First-principles data

1. beta-LiAl (Fd-3m): r2SCAN+rVV10 volume 15.9 Å³ per atom
2. CsErZnSe3 (Cmcm): rev-vdW-DF2 volume 29.2 Å³ per atom; vs expt.: volume = 29.45 Å³/atom (153 K, diffraction)
3. olivine MgLiPO4: DFT-PBEsol lattice constant a 10.150 Å, lattice constant b 5.900 Å, lattice constant c 4.685 Å; vs expt.: a = 10.147, b = 5.909, c = 4.692 Å (diffraction, on the paper's own axes)
4. FeSi-type GaPd: DFT-r2SCAN volume 14.8 Å³ per atom; vs expt.: volume = 14.68 Å³/atom (295 K, diffraction)